Computed values

At the QSGW level, orthorhombic MgSiN2 in Pna21 shows a QSGW direct band gap of 7.64 eV. In the lab, MgSiN2 (Pna21) shows a smallest direct gap of 6.35 eV (film, optical transmittance).

At the QSGW level, tetragonal ordered Mg0.5Cd0.5SnAs2 in I-4 shows a QSGW direct band gap of 1.09 eV.